Task: estimate the DFT-HSE06 result for CsLi₂AlAs₂ in Ibam.
Answer: theoretical E_g 2.08 eV

Task: estimate the a search for hops corrected in HSE06 (with a learned potential, which alone relaxed some or all structures) result for BaNd₂Sc₂O₇ in P4₂/mnm (remark: here with no correction for the supercell's size).
Answer: HSE06 hydrogen interstitial migration energy for three-dimensional diffusion 1.05 eV

Task: estimate the DFT-r2SCAN result for alpha-Al₂O₃ (0001) in R-3c (remark: with the H2O split).
Answer: adsorption energy (E_ads) of H₂O -1.69 eV

Q: What does DFT-r2SCAN give for KNa₂Li₆Sb₃ (132) in Immm?
A: The surface energy per unit area is 0.46 J/m².

Task: estimate the r²SCAN+rVV10 result for LiVIr₂ in Fm-3m.
Answer: density ρ 14.56 g/cm³, energy above the convex hull of competing phases -88 meV per atom, cohesive energy 5.97 eV per atom and N(E_F) 0.10 per eV per atom

Task: estimate the r²SCAN+rVV10 result for Cd₂Ni(BF₄)₂F₆ (0001) in P-3.
Answer: ionization potential (semilocal DFT) 11.45 eV and semi-local DFT electron affinity (EA) 9.08 eV

Task: estimate the DFT-PBEsol result for MgTiPt₂ in Fm-3m.
Answer: G 29 GPa and Young's modulus 83 GPa

Task: estimate the DFT-r2SCAN result for CaY3Al8 in R3m.
Answer: bulk modulus K 79 GPa

Task: estimate the DFT-r2SCAN result for Tl₂Co₅O₁₀ in P-1.
Answer: bulk modulus K 77 GPa

Q: What does r²SCAN+rVV10 give for BaLaPdAu in Pmmn?
A: The magnetization M is 0.00 Bohr magnetons per atom.

Q: What does DFT-r2SCAN give for Hf₁₈C₁₄Bi₆NI in P31m?
A: The formation energy per atom is -0.95 eV per atom.

Task: estimate the DFT-r2SCAN result for the (001) surface of Hf5Si4 in P41212.
Answer: surface energy per unit area 2.18 J/m²

Task: estimate the DFT-r2SCAN result for Cu6IrO8 in Immm.
Answer: formation energy per atom -0.72 eV per atom

Q: What does r²SCAN0 give for Sr16Zr7SbO32 in P-1?
A: The largest atom-resolved magnetic moment is 0.17 μ_B and the μ_0M_s is 0.01 T.

Task: estimate the r²SCAN+rVV10 result for Sr₂MgF₆ in I4/mmm.
Answer: volume 13.0 A^3/atom

Task: estimate the DFT-HSE06 result for MgCd4O5 in I4/mmm.
Answer: theoretical E_g 1.21 eV

Task: estimate the r²SCAN+rVV10 result for PtSn₃O₈ (010) in Pmn2₁.
Answer: surface energy per unit area 1.71 J/m²

Q: What does DFT-r2SCAN give for the (20-21) surface of Au2In3 in P63/mmc?
A: The surface energy per unit area is 0.74 J/m².

Task: estimate the r²SCAN+rVV10 result for Cs2AgNbTe4 in Fddd.
Answer: magnetization M 0.00 Bohr magnetons per atom

Task: estimate the DFT-r2SCAN result for Ag2InO2 in R-3m.
Answer: magnetization M 0.00 Bohr magnetons per atom

Q: What does r²SCAN+U give for FeVO₄ in Cmcm?
A: The surface oxygen vacancy formation energy is 2.54 eV.

Task: estimate the r²SCAN+U+rVV10 result for Cu₃(BO₃)₂ (110) in I-4.
Answer: surface energy per unit area 1.55 J/m²

Q: What does DFT-r2SCAN give for SrPd₂Ge₂ in I4/mmm?
A: The G is 35 GPa and the Young's modulus is 92 GPa.

Task: estimate the r²SCAN+rVV10 result for Sc₂In₂S in R-3m.
Answer: G 27 GPa and Young's modulus 72 GPa

Q: What does DFT-r2SCAN give for LaHoSiO₄Te in Pbcm?
A: The density ρ is 6.98 g/cm³.

Task: estimate the DFT-r2SCAN result for Mn₃Ga in I4/mmm.
Answer: formation energy per atom -0.16 eV per atom

Task: estimate the DFT-r2SCAN result for Ca2Al6O11 in Pnnm.
Answer: formation energy per atom -3.30 eV per atom

Task: estimate the DFT-r2SCAN result for a neutral Ta vacancy in corundum-type Mg4Ta2O9 in P-3c1 (Ta-rich).
Answer: E_f 15.96 eV

Q: What does evGW0 from r²SCAN give for cubic KTaO₃?
A: The E_g^dir (evGW₀) is 4.83 eV.
When it is measured, the smallest direct gap is 4.15 eV (295 K, spectroscopic ellipsometry).

Q: What does DFT-HSE06 give for ordered K₆Mg₀.₇₅Hg₀.₂₅I₈ in Pm-3m?
A: The theoretical energy gap including spin-orbit interaction is 2.85 eV.

Q: What does DFT-HSE06 give for BaBiO₂(IO₃) in Cmc2₁?
A: The theoretical E_g is 3.54 eV.

Q: What does r²SCAN+rVV10 give for the (211) surface of RaTaO3 in Pm-3m?
A: The surface energy per unit area is 1.64 J/m².